trigonal Ca2PbCl6 in P-31m, No. 162 / PBEsol+D3(BJ) (remark: without LO-TO splitting) / highest Γ-point phonon frequency: 248 cm-1
tetragonal Nb3MoRu2 in P4/mmm, No. 123, uniaxially strained by -0.75% along [001] / WC / computed VBM–CBM gap: 0.00 eV
monoclinic Cd4ZnHgSe5Te in Cm, No. 8 / PBEsol (remark: doubtful: the gap is so narrow that the bands may be crossed or inverted) / computed minimum vertical band gap: 0.036 eV
orthorhombic MgLi2SiS4 in Aem2, No. 39 / r²SCAN (remark: doubtful: it includes the strain energy of another functional's geometry) / relative energy vs. I-42m ordering: 158.6 meV per atom
orthorhombic ordered ZnS0.25Se0.75 in Pmm2, No. 25 / PBEsol / electron band mass: 0.11 mₑ
orthorhombic VRuCoNi in Pmmm, No. 47 / PBEsol / formation enthalpy: -0.19 eV atom⁻¹
orthorhombic In4GaAs3Sb2 in Imm2, No. 44, biaxially strained by +2.25% in the (010) plane, cell otherwise fixed / r²SCAN / computed VBM–CBM gap: 0.00 eV
trigonal VPt3Se4Te4 in P3m1, No. 156, moments aligned ferromagnetically / HSE06+D3(BJ) (remark: doubtful: it includes the strain energy of another functional's geometry) / formation enthalpy: -0.45 eV atom⁻¹
tetragonal CaMo2O4 in I41/amd, No. 141 / r²SCAN0 / magnetization M: 0.00 Bohr magnetons per atom
tetragonal Fe2Ni12AlGa in I4/mmm, No. 139 / PET-OMat-S (machine-learned potential) / cell volume per atom: 11.2 Å³/atom
orthorhombic C2H3N in Cmc21, No. 36, 3 GPa / r²SCANh / computed VBM–CBM gap: 7.27 eV
orthorhombic KTe in Pbam, No. 55, lattice fixed to that of RbTe / HSE06 / mean NN distance: 3.221 Å / average of the 11 shortest interatomic distances from the K site: 3.864 Å
monoclinic Au2Co2TeO6 in C2/m, No. 12, biaxial ε_∥ = +4.5%, (010) plane / OFR2 / N(E) within ~0.4 eV of E_F: 0.169 states/eV per atom / spin polarization near E_F: -39.38 % / largest local spin magnetic moment μ_spin: 2.595 μ_B
trigonal Nb2SSeTe2 in P3m1, No. 156 / rev-vdW-DF2 / softest optical mode frequency at q = 0 (negative if unstable): 18.98 cm-1
rhombohedral NaBi2TaO6 in R3, No. 146, R3 ordering, 50% unlike pairs / MACE-MPA-0 (machine-learned potential) / C44: 31.14 GPa / max. Γ phonon freq. (computed cell): 774.8 cm-1 / energy relative to the R3 ordering with 100% unlike pairs: 31.85 meV per atom / ν_VRH: 0.314 / longitudinal wave speed c_L in a polycrystal: 3.956 km/s / aggregate shear-wave velocity V_S: 2.059 km/s
tetragonal CrMnCo4Al2 in P4/mmm, No. 123 / SevenNet-l3i5 (machine-learned potential) (remark: without LO-TO splitting) / highest Γ-point phonon frequency: 306 cm-1
Cu3CS4 in I-42m, -1% uniaxial strain along [001] / r²SCAN+D3(BJ)-ATM / energy relative to the unstrained structure: 0.336 meV per atom / uniaxial stress σ (positive in tension): -0.755 GPa
ScPtAu7 in Imm2 / PBEsol / N(E) within ~0.2 eV of E_F: 0.436 states/eV per atom
hexagonal WRh3 in P63/mmc, No. 194 / PET-OMat-S (machine-learned potential) / formation enthalpy: -0.30 eV atom⁻¹
hexagonal WS2 in P-6m2, No. 187 / LC-ωPBE / computed VBM–CBM gap: 5.86 eV [lab value: WS2 (P-6m2): optical gap 2.02 eV (film, 1 layer, photoluminescence band centre)]
cubic Si in Ia-3, No. 206, uniaxially strained by +3% along [110] / PET-OMAD-S (machine-learned potential) / cell volume per atom: 18.2 Å³/atom [lab value: unstrained Si (Ia-3): volume 18.26 Å³/atom (diffraction)]
tetragonal Ba2MnZn2As2O2 in I4/mmm, No. 139, antiferromagnetic order between adjacent (110) planes / r²SCAN (remark: doubtful: it includes the strain energy of another functional's geometry) / energy referenced to the solution from a ferromagnetic initial guess: 8.17 meV per Mn atom
Cd5Mg2Te7 in R3m, -0.8% uniaxial strain along [0001] / LDA / computed minimum vertical band gap: 0.890 eV
monoclinic NbW2S6 in Cm, No. 8, lattice fixed to that of NbW2Se6 / r²SCAN / N(E) within ~0.2 eV of E_F: 0.253 states/eV per atom